Calculated properties

BaPt4Cd [F-43m, no. 216] by HSE06 hybrid DFT => frequency of the lowest Γ-point optical mode (negative values denote imaginary frequencies) 64.59 cm⁻¹
In5N4P [R3m, no. 160], -2.25% [0001] uniaxial strain, lateral dimensions fixed by PET-OMat-S (machine-learned potential) => frequency of the lowest Γ-point optical mode (negative values denote imaginary frequencies) 36.25 cm⁻¹
SnGe3Si8 [P3m1, no. 156] by r2SCAN meta-GGA => frequency of the lowest Γ-point optical mode (negative values denote imaginary frequencies) 50.84 cm⁻¹, mean phonon thermal conductivity κ_ph at a temperature of 300 K 47.68 W/(m·K), κ_lat ⊥ c at 300 K 59.49 W/(m·K), average lattice thermal conductivity of the isotopically pure crystal at 300 K 56.67 W/(m·K)
AlGa3Se6 [P1, no. 1], at the lattice parameters of AlGa3S6 by B3LYP => frequency of the lowest Γ-point optical mode (negative values denote imaginary frequencies) 54.89 cm⁻¹
Rb2SrCdCl6 [Fm-3m, no. 225] by PBEsol+D3(BJ) => frequency of the lowest Γ-point optical mode (negative values denote imaginary frequencies) -64.29 cm⁻¹, mean high-frequency relative permittivity 2.873, polarization-averaged long-wavelength refractive index 1.695, birefringence (n_e − n_o) 0.000
YTa2Ru3 [P4/mmm] by PET-OMAD-S (machine-learned potential) => frequency of the lowest Γ-point optical mode (negative values denote imaginary frequencies) 65.92 cm⁻¹
K3Bi3Te2SSe3 [Cm] by DFT (PBEsol) => frequency of the lowest Γ-point optical mode (negative values denote imaginary frequencies) 45.39 cm⁻¹
AlBNP [Pmc21] by DFT (PBEsol) => frequency of the lowest Γ-point optical mode (negative values denote imaginary frequencies) 159.0 cm⁻¹, mean phonon thermal conductivity κ_ph at a temperature of 300 K 60.93 W/(m·K), average lattice thermal conductivity of the isotopically pure crystal at 300 K 61.61 W/(m·K)
YAlO3 [Imma, no. 74], -2% uniaxial deformation along [100] by DFT (PBEsol) => frequency of the lowest Γ-point optical mode (negative values denote imaginary frequencies) 111.3 cm⁻¹, mean high-frequency relative permittivity 4.266, polarization-averaged long-wavelength refractive index 2.065 [experiment: unstrained YAlO3 (orthorhombic distorted perovskite (Pbnm), Pnma): electronic permittivity 3.7 (single crystal, along c, 300 K, spectroscopic ellipsometry); unstrained YAlO3 (perovskite): refractive index 1.94 (emission peak 347 nm)]
Ba2Ca2SiGeS8 [Pm, no. 6] by HSE06 hybrid DFT => frequency of the lowest Γ-point optical mode (negative values denote imaginary frequencies) -66.17 cm⁻¹
Cu2InGaS4 [I-4, no. 82] by r2SCAN meta-GGA => frequency of the lowest Γ-point optical mode (negative values denote imaginary frequencies) 72.70 cm⁻¹, mean high-frequency relative permittivity 5.793, polarization-averaged long-wavelength refractive index 2.407, birefringence (n_e − n_o) -0.035
Au3SbSe4 [P-43m, no. 215] by DFT (PBEsol) => frequency of the lowest Γ-point optical mode (negative values denote imaginary frequencies) -43.13 cm⁻¹
V2MoCr [Fm-3m, no. 225], +1.5% uniaxial deformation along [110] by DFT (PBEsol) => frequency of the lowest Γ-point optical mode (negative values denote imaginary frequencies) 239.5 cm⁻¹
AlB7N8 [P3m1], -0.5% biaxial strain in the (0001) plane by r2SCAN meta-GGA => frequency of the lowest Γ-point optical mode (negative values denote imaginary frequencies) 134.7 cm⁻¹, mean phonon thermal conductivity κ_ph at a temperature of 300 K 270.2 W/(m·K), κ_lat ⊥ c at 300 K 344.6 W/(m·K), phonon thermal conductivity along the c-axis at 300 K 121.2 W/(m·K), average lattice thermal conductivity of the isotopically pure crystal at 300 K 365.1 W/(m·K)
Pb4CdS3Se2 [I4mm, no. 107] by HISS => frequency of the lowest Γ-point optical mode (negative values denote imaginary frequencies) -49.72 cm⁻¹
Zn2ZrN2 [P-3m1, no. 164], at the lattice parameters of Mg2ZrN2 by r2SCAN meta-GGA => frequency of the lowest Γ-point optical mode (negative values denote imaginary frequencies) -45.87 cm⁻¹
Rb2AgAuTe2 [P-6m2, no. 187] by r2SCAN meta-GGA => frequency of the lowest Γ-point optical mode (negative values denote imaginary frequencies) 32.50 cm⁻¹
ZrPdCuSn [F-43m, no. 216] by r2SCAN meta-GGA => frequency of the lowest Γ-point optical mode (negative values denote imaginary frequencies) 107.4 cm⁻¹
cubic BaSi2, -2.4% (001) biaxial strain by r2SCAN meta-GGA => frequency of the lowest Γ-point optical mode (negative values denote imaginary frequencies) 61.53 cm⁻¹
TiSiC2 [P6_3mc, no. 186] by DFT (PBEsol) => frequency of the lowest Γ-point optical mode (negative values denote imaginary frequencies) 103.0 cm⁻¹
MgLaAg2 [R-3m, no. 166] by WC => frequency of the lowest Γ-point optical mode (negative values denote imaginary frequencies) 86.16 cm⁻¹
BaSiN2 [I-42d, no. 122] by r2SCAN meta-GGA => frequency of the lowest Γ-point optical mode (negative values denote imaginary frequencies) 82.48 cm⁻¹, mean high-frequency relative permittivity 5.596, polarization-averaged long-wavelength refractive index 2.365, birefringence (n_e − n_o) -0.087
Ge2BiSbTe5 [Cm, no. 8] by PET-MAD-S 1.6 (machine-learned potential) => frequency of the lowest Γ-point optical mode (negative values denote imaginary frequencies) -77.96 cm⁻¹
1T-NiTe2 by DFT-LDA => frequency of the lowest Γ-point optical mode (negative values denote imaginary frequencies) 89.98 cm⁻¹